Calculated properties

ordered In0.25Al0.75Sb0.5As0.5 (space group R3m, No. 160) (on the lattice of InGa3Sb2As2) was studied in r2SCAN, where its lowest optical phonon at the zone centre (negative if imaginary) equals 40.39 cm⁻¹.
Ta2NbVS8 (space group Pmm2, No. 25) was studied in rVV10, where its bulk modulus equals 52 GPa.
Within HSE06, BaAgZnGa2 (space group I-4m2, No. 119) is found to have an elastic constant C33 of 72.14 GPa, an elastic constant C44 of 31.41 GPa, a Poisson's ratio (Hill average) of 0.270, a longitudinal speed of sound in a polycrystal of 3.650 km/s, a transverse speed of sound in a polycrystal of 2.047 km/s and an elastic Debye temperature of 237.8 K.
Within HSE06, Mo2IrNi (space group Pmm2, No. 25) is found to have a lowest optical phonon at the zone centre (negative if imaginary) of 89.44 cm⁻¹.
Hf3ZrTi2N6 (space group P-6m2, No. 187) was studied in PBEsol+DMFT, where its largest lasting moment of a d shell in the paramagnet equals 0.061 μB, its largest instantaneous moment of a d shell equals 1.401 μB and its mass enhancement of the quasiparticles equals 1.063.
GaBNP (space group Pmc2_1, No. 26) (-2.4% uniaxial strain along [100]) was studied in r2SCAN, where its longest distance from B to its first shell of neighbours equals 1.675 Å and its mean transverse strain equals 0.394 %.
Within PET-OMAD-S (machine-learned potential), Sn3C5 (space group P-43m, No. 215) is found to have a shear modulus (Hill average) of 104.9 GPa, a Young's modulus (Hill average) of 262.4 GPa, a highest zone-centre vibration of the computed cell of 746.3 cm⁻¹, an energy of mixing from C and Sn in the Fd-3m structure of 1055 meV/atom, a Poisson's ratio (Hill average) of 0.251 and a longitudinal speed of sound in a polycrystal of 6.823 km/s.
CdSc2Ag (space group P4/mmm, No. 123) was studied in RPA@r2SCAN, where its energy of formation equals -0.3 eV/atom.
Within LDA, TiRuNiAl (space group F-43m, No. 216) (on the lattice of HfRuNiAl) is found to have a net moment of 0.0 μB/atom.
ordered Cs0.5K0.5CdAs0.25P0.75 (space group Cm, No. 8) (at 1 GPa) was studied in PBEsol, where its lowest optical phonon at the zone centre (negative if imaginary) equals 39.56 cm⁻¹.
Within PBEsol, MgZr3N (space group Pmmm, No. 47) (-1.2% biaxial strain in the (100) plane) is found to have a volume of 18 Å³/atom.
Within PET-OMAD-S (machine-learned potential), MgPtCu4 (space group F-43m, No. 216) is found to have a bulk modulus of 148 GPa.
Within optB88-vdW, NbRu2 (space group I4/mmm) (on the lattice of MoRu2) is found to have a density of states within about 0.2 eV of the Fermi level of 0.928 states/eV per atom and a mean Fermi velocity of 4.104 10⁵ m/s.
Within PET-MAD-S 1.6 (machine-learned potential), Zr5RuAl4 (space group P4/mmm, No. 123) is found to have a volume of 19 Å³/atom.
Within HSE06, ordered Sc0.5Ga0.5N (space group Cmmm, No. 65) is found to have a computed band gap of 2.2 eV.
MgCu6In (space group P-6m2, No. 187) was studied in HSE06, where its computed band gap equals 0.0 eV.
Within HSE06, Y2IrNi3 (space group R-3m, No. 166) is found to have a density of states within about 0.2 eV of the Fermi level of 0.648 states/eV per atom, a shear modulus (Hill average) of 43.44 GPa, a Young's modulus (Hill average) of 118.5 GPa, an elastic constant C11 of 209.9 GPa, an elastic constant C12 of 126.3 GPa and an elastic constant C13 of 104.2 GPa.
Within HSE06, η-Mn3N2 is found to have a density of states within about 0.4 eV of the Fermi level of 0.154 states/eV per atom and a largest spin moment on one atom of 3.932 μB. As measured, Mn3N2 (I4/mmm) has an ordered moment of 3.4 μB (for Mn, 11 K, neutron powder diffraction).
Within DSH, Rb3Al2GaBi3H3 (space group R3, No. 146) (+3% uniaxial strain along [1-100]) is found to have a computed smallest direct gap of 0.849 eV.
Within PBEsol, Ga2AlSb3 (space group I-4m2, No. 119) (+3.6% uniaxial strain along [100], other dimensions held) (remark: doubtful: the gap is so narrow that the bands may be crossed or inverted) is found to have a computed band gap of 0.1 eV.
HfNb2TaN4 (space group P3m1, No. 156) (on the lattice of HfNb2VN4) was studied in HSE12+SOC, where its density of states within about 0.2 eV of the Fermi level equals 0.132 states/eV per atom.
SrPt3Tl2 (space group P6/mmm, No. 191) was studied in TM, where its density of states within about 0.2 eV of the Fermi level equals 0.292 states/eV per atom.
GaTeI (space group P-1) was studied in HSE06+D3(BJ), where its volume equals 33 Å³/atom.
Within r2SCAN+D3(BJ), SnPt2Se6 (space group P-3m1) (+1% biaxial strain in the (0001) plane) is found to have a lowest optical phonon at the zone centre (negative if imaginary) of 22.15 cm⁻¹.